compound, symmetry, system, theory, volume [Å³/atom], experiment
NiSi₃, Cmce, -, DFT (r2SCAN), 13, -
VAlBO₅, Pnnm, -, r2SCAN+U, 10, -
PtAlNbO6, P2/m, -, DFT (r2SCAN), 10, -
ZnV3O6, Pc, -, r2SCAN+U, 10, -
Zn3ZrS5, Pmma, -, DFT (r2SCAN), 20, -
Nb2MnAl5, P4/nmm, -, DFT (r2SCAN), 16, -
W₉Ti₇In₈N₁₆, P4/nmm, without spin polarization, DFT (r2SCAN), 14, -
Sr2MoO5, P21/c, -, r2SCAN+rVV10, 14, -
AlF₃, R3m, -, DFT (r2SCAN), 13, AlF3 (R-3c): volume 10.92 Å³/atom (diffraction)
TcMo₂B₂, P4/mbm, -, DFT (r2SCAN), 11, -
Zn₃O₂Se, P1, -, r2SCAN+rVV10, 15, -
Ni₃SrB₃, P-1, -, DFT (r2SCAN), 13, -
Al2HfSe5, P21/m, -, r2SCAN+rVV10, 26, -
YNi9In2, P4/mbm, -, DFT (r2SCAN), 13, -
Ca3InSbTe3, Pm-3m, -, r2SCAN+rVV10, 31, -
TiFeO₃F, P4₁, -, r2SCAN+U, 11, -
Fe₂ZnF₈, P-4, -, r2SCAN+U, 13, -
Be₃MgO₄, Cc, -, DFT (r2SCAN), 8, -
Be₇Mg₅As₈, P2₁/m, -, r2SCAN+rVV10, 16, -
MnBeF₆, Imm2, -, DFT (r2SCAN), 13, -
GaScCu₂S₄, I-4, -, DFT (r2SCAN), 20, -
Mg3Ga2O4, P-3m1, -, DFT (r2SCAN), 12, -
BiCa₂SrN₃, P2₁/m, -, DFT (r2SCAN), 21, -
Pb2TiO6, P42/mnm, -, r2SCAN+U+rVV10, 13, -
InAu₂LaO₄, P-1, -, DFT (r2SCAN), 16, -
RuYO₄, P2/c, -, r2SCAN+rVV10, 12, -
Ru₂CoS₆, Pnnm, -, r2SCAN+rVV10, 15, -
AlScSe₃, C2/m, -, r2SCAN+rVV10, 25, -
SnCdLu₆O₁₂, P1, -, hybrid DFT (HSE06), 14, -
MoNbCo₂S₆, C2/m, -, r2SCAN+rVV10, 16, -
BeAu₅VSb₃, P4/m, -, r2SCAN+rVV10, 19, -
Li2Mn3SiO6, P31m, -, r2SCAN+U, 12, -